Compound	Space group	System	experimental value	Method	Remark	Result
AlBP2	R3m, No. 160	pressure: 2 GPa	-	PBE0	-	calculated smallest direct gap 3.187 eV
MgZnO2	R3m, No. 160	-2% isotropic strain within the (0001) plane	-	GLLB-SC	-	mean electron effective mass 0.34 m_e
GaS	Pnnm, No. 58	-	GaS (P63/mmc): smallest direct gap = 2.8 eV (298 K, approximate one-photon absorption edge)	DSH	-	calculated smallest direct gap 3.265 eV
LiZrPtIn	F-43m	-	-	HLE16	-	hole mass (harmonic mean over directions) 0.833 m_e
SnSiP2	I-42d	-	-	r2SCAN	-	formation energy 0.06 eV/atom
Mg3ZnS4	R3m	-	-	HSE06	-	calculated band gap 3.91 eV
SnO	Pmn21, No. 31	+2% isotropic strain within the (001) plane	-	rVV10	without LO-TO splitting	highest zone-center phonon frequency 461 cm-1
LaFe2	Fd-3m, No. 227	-	-	PBEsol+SOC	-	net magnetic moment 1.11 μB/atom
Re3S2SeTe3	Cm, No. 8	pressure: 6 GPa	-	rVV10	-	density of states within about 0.2 eV of the Fermi level 0.461 states/eV per atom
CaPd3B	P4mm, No. 99	-	-	HSE06	-	calculated band gap 0.00 eV
Mg3Cd2O5	R-3m	-	-	PET-OMat-S (machine-learned potential)	-	volume 11.2 Å³/atom
Ca3In2Sn	Cmmm	-	-	rev-vdW-DF2	-	volume 28.4 Å³/atom
Nb2MoRu4Ir	P4/mmm	-	-	r2SCAN	-	volume 14.9 Å³/atom
Na2CdGeSeS3	Cm, No. 8	-	-	LDA	-	mean electron effective mass 0.46 m_e
fluorite-type PtAl2	-	-	-	HSE06	-	highest zone-centre vibration of the computed cell 307.9 cm⁻¹
BiTaO4	I41/a	-	BiTaO4 (P-1): band gap = 2.77 eV (powder, UV-visible diffuse reflectance)	HISS+SOC	-	calculated smallest direct gap 4.660 eV